Computed values

Calculations on ZnNbF$_{6}$ (R$\bar{3}$) with DFT (r2SCAN) yield a lattice constant a of 5.120 Å and a lattice constant c of 14.16 Å.
Calculations on a sulfur dopant on an oxygen site (4-fold site) in HgWO$_{4}$ (C2/c) (1 out of 16) with DFT (r2SCAN) yield a lattice constant a of 11.63 Å, a lattice constant b of 6.211 Å, a lattice constant c of 5.250 Å, a mean distance from the doped site to its 4 nearest neighbours of 2.477 Å and a change in volume per atom of 6.360 %.
With DFT (r2SCAN), we obtain for La$_{4}$Cu$_{3}$Bi$_{8}$ (P$\bar{4}$m2) a lattice constant a of 4.601 Å and a lattice constant c of 20.09 Å.
Calculations on Ga$_{2}$TeSe (P$\bar{6}$m2) with rev-vdW-DF2 yield a lattice constant a of 3.961 Å.
Calculations on a phosphorus dopant on a silicon site (site 3 of 3) in Si$_{5}$GeSn$_{4}$ (I$\bar{4}$m2) (1 out of 15) with DFT (r2SCAN) yield a lattice constant a of 4.207 Å, a lattice constant c of 29.42 Å, a mean distance from the doped site to its 4 nearest neighbours of 2.545 Å and a change in volume per atom of 0.090 %.
Calculations on Cd$_{2}$Zn$_{2}$Se$_{3}$Te (C2) with DFT (r2SCAN) yield a lattice constant a of 13.27 Å, a lattice constant b of 6.031 Å and a lattice constant c of 6.039 Å.
Calculations on Pt$_{3}$Sn$_{4}$ (R$\bar{3}$m) with DFT (r2SCAN) yield a lattice constant a of 4.297 Å and a lattice constant c of 27.92 Å.
With DFT (r2SCAN), we obtain for a lanthanum dopant on a titanium site (site 2 of 2) in D024 TiPt$_{3}$ (P6$_{3}$/mmc) (1 out of 8) a lattice constant a of 5.605 Å, a lattice constant c of 9.126 Å, a mean distance from the doped site to its 12 nearest neighbours of 2.882 Å and a change in volume per atom of 2.942 %.
Calculations on IrNi4Zn5 (P4/mmm) with DFT (PBEsol) yield a lattice constant a of 2.920 Å, a lattice constant c of 13.96 Å, a density of 10.51 g/cm³, a mean distance to the nearest neighbour of 2.481 Å and a shortest distance between two atoms of 2.463 Å.
With DFT (r2SCAN), we obtain for Mg$_{2}$Ni$_{3}$In$_{3}$ (P6$_{3}$/mcm) a lattice constant a of 7.493 Å and a lattice constant c of 5.473 Å.
With DFT (r2SCAN), we obtain for Mn substituting for Cu (site 3 of 3) in Ca2Cu4AlGe3 (C222) (1 in 12) a lattice constant a of 5.749 Å, a lattice constant b of 5.754 Å, a lattice constant c of 10.47 Å, a mean distance from the doped site to its 5 nearest neighbours of 2.533 Å and a change in volume per atom of 1.362 %.
Calculations on a germanium dopant on a silicon site (site 1 of 2) in MoSi$_{7}$C$_{8}$ (I$\bar{4}$m2) (1 out of 14) with DFT (r2SCAN) yield a lattice constant a of 6.279 Å, a lattice constant c of 8.874 Å, a mean distance from the doped site to its 4 nearest neighbours of 1.973 Å and a change in volume per atom of 0.901 %.
With DFT (r2SCAN), we obtain for a cobalt dopant on a tin site in Cu$_{3}$Sn (P6$_{3}$/mmc) (1 out of 6) a lattice constant a of 5.413 Å, a lattice constant c of 4.298 Å, a mean distance from the doped site to its 12 nearest neighbours of 2.619 Å and a change in volume per atom of -2.886 %.
Calculations on ScPt$_{3}$Al$_{2}$ (P6$_{3}$/mmc) with DFT (r2SCAN) yield a lattice constant a of 4.272 Å, a lattice constant c of 12.11 Å, a density of 11.88 g/cm³, a mean distance to the nearest neighbour of 2.612 Å and a shortest distance between two atoms of 2.542 Å.
With DFT (r2SCAN), we obtain for a platinum dopant on an iridium site in YIrSn (Pnma) (1 out of 8) a lattice constant a of 7.037 Å, a lattice constant b of 4.550 Å, a lattice constant c of 7.983 Å, a mean distance from the doped site to its 9 nearest neighbours of 2.966 Å and a change in volume per atom of 0.458 %.
Calculations on a (10$\bar{1}$0) slab of SrLa$_{2}$Cu$_{6}$ (thickness ≈ 13 Å, indexed as {11-20} in the underlying hexagonal cell) with DFT (PBEsol) yield a lattice constant a of 3.853 Å, a lattice constant b of 7.381 Å, a mean distance to the nearest neighbour of 2.644 Å and a height between the outermost atoms of 10.60 Å.
With DFT (r2SCAN), we obtain for Hf$_{3}$ZrTi$_{2}$N$_{6}$ (P1) a lattice constant a of 3.153 Å, a lattice constant b of 6.285 Å and a lattice constant c of 7.051 Å.
With DFT (PBEsol), we obtain for Sc$_{4}$C$_{2}$F (R$\bar{3}$m) a lattice constant a of 3.284 Å, a lattice constant c of 33.02 Å, a density of 3.600 g/cm³, a mean distance to the nearest neighbour of 2.264 Å and a shortest distance between two atoms of 2.204 Å.
With DFT (r2SCAN), we obtain for a zinc dopant on an aluminum site (site 2 of 4) in Al$_{7}$P$_{2}$As$_{5}$ (I$\bar{4}$m2) (1 out of 14) a lattice constant a of 3.964 Å, a lattice constant c of 39.49 Å, a mean distance from the doped site to its 4 nearest neighbours of 2.431 Å and a change in volume per atom of -0.097 %.
Calculations on P$_{2}$Se (P2$_{1}$/m) with r²SCAN+D3(BJ) yield a lattice constant a of 5.252 Å, a lattice constant b of 3.384 Å and a lattice constant c of 7.445 Å.
Calculations on Pb$_{4}$SnSSe$_{4}$ (C2/m) with hybrid DFT (HSE06) yield a lattice constant a of 14.31 Å, a lattice constant b of 4.312 Å, a lattice constant c of 10.57 Å, a density of 7.580 g/cm³, a mean distance to the nearest neighbour of 3.011 Å and a β of the conventional cell of 119.5 °.
Calculations on CaSnS$_{2}$ (P4/mmm) with DFT (r2SCAN) yield a lattice constant a of 4.074 Å, a lattice constant c of 5.767 Å, a density of 3.866 g/cm³, a mean distance to the nearest neighbour of 2.881 Å and a mean distance from S to its 6 nearest neighbours of 2.882 Å.
Calculations on a zinc dopant on an aluminum site in LaNiAl (P2$_{1}$/c) (1 out of 8) with DFT (r2SCAN) yield a lattice constant a of 5.969 Å, a lattice constant b of 6.433 Å, a lattice constant c of 8.183 Å, a mean distance from the doped site to its 3 nearest neighbours of 2.432 Å and a change in volume per atom of -0.223 %.
Calculations on a germanium dopant on an antimony site in Ba$_{6}$PtSb$_{2}$ (P31m) (1 out of 6) with DFT (r2SCAN) yield a lattice constant a of 9.055 Å, a lattice constant c of 4.996 Å, a mean distance from the doped site to its 9 nearest neighbours of 3.549 Å and a change in volume per atom of -1.299 %.
With DFT (r2SCAN), we obtain for an aluminum dopant on a chromium site in Cr$_{2}$MoVN$_{4}$ (P$\bar{6}$m2) (Al doping level: 12.5%) (remark: doubtful: the cells may be in different spin or electronic states, so their differences needn't come from the stated change) a lattice constant a of 2.843 Å, a lattice constant c of 10.43 Å, a mean distance from the doped site to its 6 nearest neighbours of 2.038 Å and a change in volume per atom of 5.035 %.
Calculations on a gallium dopant on a silicon site in PuRh$_{2}$Si$_{2}$ (I4/mmm) (1 out of 10) with DFT (PBEsol) (remark: not the ground state) yield a lattice constant a of 4.010 Å, a lattice constant c of 10.09 Å, a mean distance from the doped site to its 5 nearest neighbours of 2.468 Å and a change in volume per atom of 0.881 %.
Calculations on LiInSi$_{2}$O$_{6}$ clinopyroxene with DFT (r2SCAN) yield a lattice constant a of 9.811 Å, a lattice constant b of 9.103 Å and a lattice constant c of 5.393 Å. Experiment gives it a = 9.807, b = 9.055, c = 5.383 Å (powder, 295 K, X-ray diffraction, on the paper's own axes).
With DFT (r2SCAN), we obtain for O substituting for N (next to 1 Hf, 1 Ti and 4 Zr) in HfZr3TiN5 (I4mm) (10% O) a lattice constant a of 3.192 Å, a lattice constant c of 22.66 Å, a mean distance from the doped site to its 6 nearest neighbours of 2.290 Å and a change in volume per atom of 0.053 %.
Calculations on TiRuP (P$\bar{6}$2m) with DFT (r2SCAN) yield a lattice constant a of 6.221 Å, a lattice constant c of 3.667 Å, a density of 7.294 g/cm³, a mean distance to the nearest neighbour of 2.450 Å and a shortest distance between two atoms of 2.371 Å. As measured, it has a = 6.303, c = 3.567 Å.
Calculations on Be$_{2}$SeTe (P$\bar{4}$m2) with DFT (r2SCAN) yield a lattice constant a of 3.832 Å and a lattice constant c of 5.409 Å.
Calculations on N substituting for C (site 1 of 3) in Ta4Nb2C3 (P3m1) (1 in 12) with DFT (r2SCAN) yield a lattice constant a of 3.116 Å, a lattice constant c of 14.85 Å, a mean distance from the doped site to its 6 nearest neighbours of 2.191 Å and a change in volume per atom of -0.276 %.
Calculations on Cd substituting for Ga (next to 3 As and 1 P) in Ga2Al5P5As2 (Cm) (25% Cd) with DFT (r2SCAN) yield a lattice constant a of 17.23 Å, a lattice constant b of 3.893 Å, a lattice constant c of 9.646 Å, a mean distance from the doped site to its 4 nearest neighbours of 2.573 Å and a change in volume per atom of 1.362 %.